Calculations on a film, in (100) orientation, of germanium(II) telluride (thickness ~12 Å, Pb replacing the outermost Ge atoms) with LDA yield an electron work function of 5.46 eV.
With HSE06, we obtain for a sheet of SiGe3H (with Cl for the outermost H) an ionization potential of 6.23 eV.
With PBEsol, we obtain for MgPb4SnSe4S2 (P2/m) (remark: doubtful: it includes the strain energy of another functional's geometry) a ΔE_mix vs. P2/m MgPb4SnS6 and P2/m MgPb4SnSe6 of 8.594 meV/atom.
With revPBE, we obtain for YScN2(110) surface (P4/mmm) (d_slab = 14.2 Å) an ionization potential of 3.06 eV.
With PBE, we obtain for wolframite-type nickel tungsten oxide a lattice constant a of 4.615 Å, a b-axis lattice constant of 5.713 Å, a lattice constant c of 4.964 Å, a ρ of 7.779 g/cm³, a mean nearest-neighbour distance of 1.897 Å and a lattice parameter β (conventional cell) of 90.11 degrees. Measurements on it find a = 4.599, b = 5.661, c = 4.907 Å (powder, on the paper's own axes).
Calculations on the (0001) surface of EuMg2Bi2 (P-3m1) (7.6 Å film) with PBEsol yield a surface energy γ of 0.55 J/m^2.
With PBE, we obtain for GeSi2N4(010) surface (P21/m) (d_slab = 4.4 Å) an E_vac − E_CBM of 5.26 eV.
Calculations on PdPtTe2 (P-3m1) with PET-OMAD-S (machine-learned potential) yield a Voigt–Reuss–Hill shear modulus of 23.30 GPa, a polycrystalline Young's modulus (Hill) of 65.49 GPa, a single-crystal elastic constant C11 of 144.1 GPa, a single-crystal elastic constant C12 of 105.8 GPa, a single-crystal elastic constant C13 of 89.81 GPa and a single-crystal elastic constant C33 of 179.3 GPa.
With PBEsol, we obtain for Pb2SeTe(11-20) surface (R-3m) (d_slab = 8.9 Å) a mean nearest-neighbour distance of 2.904 Å, a distance between the top and bottom atomic planes of the slab of 6.926 Å and a shortest interatomic contact of 2.855 Å.
With PBE, we obtain for a Zr atom occupying a Hf lattice site (site 3 of 4) in Hf2TiCN2 (P3m1) (Zr doping level: 25%) a lattice constant a of 3.188 Å, a lattice constant c of 15.49 Å, a mean distance between the dopant and its 6 nearest neighbours of 2.307 Å and a ΔV_atom/V_atom of 0.712 %.
Calculations on the (110) surface plane of hieratite (KSF) (d_slab = 5.7 Å) with PBE yield a calculated bandgap of 6.80 eV. Experimentally, bulk K2SiF6 (Fm-3m) has an optical gap of 9.6 eV (powder, 7.3 K, exciton peak in synchrotron VUV luminescence excitation spectrum).
With r2SCAN, we obtain for a film, in (001) orientation, of palladium monosilicide (thickness ~12 Å, Al replacing the outermost Si atoms) a calculated bandgap of 0.00 eV.
Calculations on a Si atom occupying a Ga lattice site in zinc-blende gallium mononitride (sublattice concentration 1/16) with MACE-MPA-0 (machine-learned potential) yield a substitution energy E_sub of -1.10 eV.
Calculations on HfZrSn2O8 (P-1) with rSCAN yield a direction-averaged hole mass m_h (harmonic mean) of 1.701 m0.
With PBE0, we obtain for WMo3Te8 (Imm2) a calculated widest band gap in the vicinity of the Fermi level of 1.857 eV and a calculated HOMO-LUMO energy gap ΔE_HL of 1.857 eV.
With PET-MAD-S 1.6 (machine-learned potential), we obtain for AuBe (P213) a heat of formation of -0.13 eV/atom.
Calculations on the (110) surface of chalcopyrite CuInSe2 (I-42d) (8.2 Å film) with PBEsol yield an E_vac − E_CBM of 4.39 eV. In experiments on CuInSe2 (chalcopyrite, I-42d), the electron affinity is 4.58 eV (300 K).
Calculations on BaSrCuO3 (Imm2) with SevenNet-0 (machine-learned potential) yield a heat of formation of -2.03 eV/atom.
Calculations on an Ag atom occupying a Zn lattice site (site 2 of 2) in Mg2Zn3O5 (R-3m) (sublattice concentration 1/12) with PET-OMat-S (machine-learned potential) yield a substitution energy E_sub of 3.27 eV.
With PBE, we obtain for Ga2Al3P3As2(010) surface (Cm) (d_slab = 7.8 Å) (remark: doubtful: it includes the strain energy of another functional's geometry) a surface energy γ of 0.74 J/m^2.
Calculations on a Cd atom occupying an In lattice site in InGaAlSb3 (P3m1) (at a (0001) biaxial strain of +1% (ordered structure's axes), site fraction 1/4) with PBE yield a lattice constant a of 4.548 Å, a lattice constant c of 10.98 Å, a mean distance between the dopant and its 4 nearest neighbours of 2.819 Å and a ΔV_atom/V_atom of 0.216 %.
Calculations on an isolated sheet of 3R-moly disulfide (R3m) (layer count 3) with r2SCAN (remark: doubtful) yield an E_vac − E_CBM of 4.43 eV. Measurements on MoS2 (P63/mmc) find an electron affinity of 4 eV.
Calculations on Ga5P2As3 (Imm2) with PET-OMAD-S+D3(BJ) (machine-learned potential) yield a bulk modulus of 75 GPa.
With r2SCAN, we obtain for a N atom occupying a C lattice site (site 2 of 2) in Zr3Ta3Al2C4 (P-3m1) (N doping level: 8.33%) a lattice constant a of 3.207 Å, a lattice constant c of 19.40 Å, a mean distance between the dopant and its 6 nearest neighbours of 2.258 Å and a ΔV_atom/V_atom of -0.467 %.
With r2SCAN, we obtain for Al3GaAs4 (P-43m) a volume per atom of 22.8 Å³ per atom.
Calculations on TaIrSi(010) surface (Pnma) (d_slab = 3.8 Å) with optB88-vdW yield an electronic density of states near the Fermi level (within about 0.2 eV) of 0.788 states/eV per atom.
With r2SCAN, we obtain for TaNbCN(11-20) surface (R-3m) (d_slab = 7.8 Å) (remark: doubtful: it includes the strain energy of another functional's geometry) a surface energy γ of 2.91 J/m^2.
Calculations on CrMnTe2 (P4/mmm) with PET-OMat-S (machine-learned potential) yield a heat of formation of -0.05 eV/atom.
Calculations on Cs2CdHgCl6 (Fm-3m) with PET-MAD-S 1.6 (machine-learned potential) yield a Debye temperature derived from elastic moduli of 177.2 K.
Calculations on a neutral Si vacancy (site 3 of 3) in Ge2Si3 (P-1) (30-atom cell, Ge-rich) with RPBE (remark: doubtful: it includes the strain energy of another functional's geometry) yield a defect formation enthalpy ΔH_f of 2.64 eV.
With HSEsol, we obtain for W2MoSi6 (C222) a calculated bandgap of 0.36 eV.
With r2SCAN, we obtain for a neutral Mg vacancy (site 2 of 3) in Mg6ZnO7 (C2/m) (42-atom supercell, elemental reference states) (remark: doubtful: it includes the strain energy of another functional's geometry) a defect formation enthalpy ΔH_f of 8.71 eV.